Q: What does PET-OMat-S (machine-learned potential) give for Sc2Ni2SnS (space group R3m, no. 160)?
A: The volume is 18 Å3/atom.

Task: estimate the MACE-MPA-0 (machine-learned potential) result for NaBiO3 (space group R3c).
Answer: volume 14 Å3/atom
In the lab, NaBiO3 (R-3) shows a volume of 14.31 Å³/atom (diffraction).

Q: What does LDA give for CO2 (space group P42/mnm, no. 136) (at p = 9 GPa)?
A: The volume is 7 Å3/atom.
In experiments on CO2 (Pa-3) at ambient pressure, the volume is 14.82 Å³/atom (150 K, diffraction).

Task: estimate the RPBE result for cubic perovskite BaZrO3.
Answer: volume 15 Å3/atom
As measured, it has a volume of 14.73 Å³/atom (diffraction).

Q: What does PET-OMAD-S (machine-learned potential) give for Te-I?
A: The volume is 32 Å3/atom.
In experiments on it, the volume is 34.00 Å³/atom (diffraction).

Task: estimate the PBE+U result for Ca2Cu2VO5 (space group Cmmm, no. 65).
Answer: volume 13 Å3/atom

Q: What does vdW-DF-cx give for GeSc4Te7 (space group P-3m1, no. 164) (biaxially strained by -1.6% in the (0001) plane)?
A: The volume is 28 Å3/atom.

Q: What does SevenNet-l3i5 (machine-learned potential) give for Zn4InScO7 (space group P63/mmc, no. 194)?
A: The volume is 13 Å3/atom.

Q: What does r2SCAN give for LiAgF4 (space group P21/c, no. 14) (uniaxial [100] strain of +1.5%)?
A: The volume is 13 Å3/atom.

Q: What does PBE give for zinc-blende NbN?
A: The volume is 14 Å3/atom.
Experimentally, NbN (Fm-3m) has a volume of 10.47 Å³/atom (diffraction).

Q: What does MACE-MPA-0 (machine-learned potential) give for ordered GeZr0.5Ti0.5O3 (space group P4mm, no. 99)?
A: The volume is 14 Å3/atom.

Q: What does PET-MAD-S 1.6 (machine-learned potential) give for Ti2NbVSi4 (space group Pmmm, no. 47) (biaxially strained by -1.5% in the (001) plane)?
A: The volume is 14 Å3/atom.